DFT results

crystal & space group & case & theory & result & experimental value \\
\hline
LaNbO4 & P-4m2, #115 & keeping the LuNbO4 lattice & PBEsol & electron effective mass 0.74 m₀ & - \\
AgAlO2 & R3m & at 3 GPa & RPBE+D3+SOC & hole eff. mass (directional harmonic avg.) 1.385 m₀ & - \\
c-AsB & - & under biaxial strain of -1.6% in the (001) plane & PET-OMat-S (machine-learned potential) & strain energy Es 7.006 meV atom⁻¹; ⟨σ∥⟩ (tension positive) -5.055 GPa & - \\
rutile (O2Ti) & - & - & CHGNet 0.3.0 (machine-learned potential) & elastic constant C44 92.44 GPa; Poisson's ratio (Voigt–Reuss–Hill average) 0.300; aggregate compressional wave velocity VP 8.777 km s⁻¹; transverse wave speed cT in a polycrystalline solid 4.694 km s⁻¹; Debye temperature from elastic constants 708.4 K & C44 = 124 GPa, Poisson's ratio = 0.27 (rutile, ceramic, fully dense), longitudinal speed of sound = 9.4 km/s (rutile, average value), transverse speed of sound = 5.15 km/s (rutile, polycrystal), Debye temperature = 760 K (rutile) \\